At the r2SCAN level, Ti4GaSn (P-6m2) (-4.5% biaxial strain in the (11-20) plane, other dimensions held) (remark: without LO-TO splitting) shows a highest Γ-point phonon frequency of 369 1/cm.
At the r2SCAN level, Ga5Al2SbAs6 (R3m) (remark: without LO-TO splitting) shows a highest Γ-point phonon frequency of 380 1/cm.
At the SevenNet-l3i5 (machine-learned potential) level, L10 CoPt (P4/mmm) (remark: without LO-TO splitting) shows a highest Γ-point phonon frequency of 223 1/cm.
According to HSE06, AlZr2Sn (I4/mmm) (remark: without LO-TO splitting) has a highest Γ-point phonon frequency of 263 1/cm.
According to SevenNet-l3i5 (machine-learned potential), CrRh2 (P6_3/mmc) (remark: without LO-TO splitting) has a highest Γ-point phonon frequency of 360 1/cm.
According to r2SCAN, AgCuZnSiSe4 (I-4) (+0.5% isotropic strain within the (100) plane) (remark: without LO-TO splitting) has a highest Γ-point phonon frequency of 399 1/cm.
According to r2SCAN, Cs2GeCl5I (I4mm) (-0.75% isotropic strain within the (110) plane) (remark: without LO-TO splitting) has a highest Γ-point phonon frequency of 298 1/cm.
At the r²SCAN+D3(BJ) level, Hf2SnS2Se4 (P3m1) (remark: without LO-TO splitting) shows a highest Γ-point phonon frequency of 331 1/cm.
According to PET-OMAD-S (machine-learned potential), RbScO2 (P6_3/mmc) ([1-100] axis strained uniaxially by -2%) (remark: without LO-TO splitting) has a highest Γ-point phonon frequency of 603 1/cm.
According to HSE06, TaNbWMo (I4/mmm) (-0.5% isotropic strain within the (001) plane) (remark: without LO-TO splitting) has a highest Γ-point phonon frequency of 258 1/cm.
At the PBEsol level, Mg3V2O8 (Cmce) (+2.4% uniaxial strain along [001]) (remark: without LO-TO splitting) shows a highest Γ-point phonon frequency of 909 1/cm.
At the r2SCAN level, Ta2TiSi3C6 (P3m1) (remark: without LO-TO splitting) shows a highest Γ-point phonon frequency of 786 1/cm.
According to WC, CdSnN2 (I-42d) (fixed CdGeN2 cell) (remark: without LO-TO splitting) has a highest Γ-point phonon frequency of 777 1/cm.
Experimentally, unstrained As2Te3 (alpha, monoclinic, C2/m) has a highest zone-centre phonon of 200 cm⁻¹ (powder, 300 K, Raman spectroscopy). According to PET-MAD-S 1.6+D3(BJ) (machine-learned potential), alpha-As2Te3 (C2/m) (+1% isotropic strain within the (001) plane) (remark: without LO-TO splitting) has a highest Γ-point phonon frequency of 198 1/cm.
According to PET-OMat-S (machine-learned potential), YAg2Zn2 (I4/mmm) (+2.4% (110) biaxial strain, out-of-plane dimension fixed) (remark: without LO-TO splitting) has a highest Γ-point phonon frequency of 200 1/cm.
At the PET-OMat-S (machine-learned potential) level, KNaAg2C4N4 (P2/m) (pressure: 2 GPa) (remark: without LO-TO splitting) shows a highest Γ-point phonon frequency of 2187 1/cm.
As measured, Ge3Si7 (alloy, Fd-3m) has a highest zone-centre phonon of 499 cm⁻¹ (film, Raman). According to MACE-MPA-0 (machine-learned potential), Ge3Si7 (R3m) (remark: without LO-TO splitting) has a highest Γ-point phonon frequency of 413 1/cm.
At the PBEsol level, CaNi3Zn2 (P6/mmm) (remark: without LO-TO splitting) shows a highest Γ-point phonon frequency of 302 1/cm.
According to PET-MAD-S 1.6 (machine-learned potential), BaCd2AuZn (I4mm) (remark: without LO-TO splitting) has a highest Γ-point phonon frequency of 153 1/cm.
At the PBEsol level, ScNbMoGa (P4mm) (remark: without LO-TO splitting) shows a highest Γ-point phonon frequency of 269 1/cm.
According to SevenNet-0 (machine-learned potential), ZrFe5O3 (P31m) (remark: without LO-TO splitting) has a highest Γ-point phonon frequency of 676 1/cm.
At the LDA level, Hg3ZnTe4 (Amm2) (remark: without LO-TO splitting) shows a highest Γ-point phonon frequency of 169 1/cm.
According to BEEF-vdW, Pb2NiF6 (P-3) (remark: without LO-TO splitting) has a highest Γ-point phonon frequency of 379 1/cm.
According to r2SCAN, ZrTaTi2Ge2 (P4mm) (remark: without LO-TO splitting) has a highest Γ-point phonon frequency of 360 1/cm.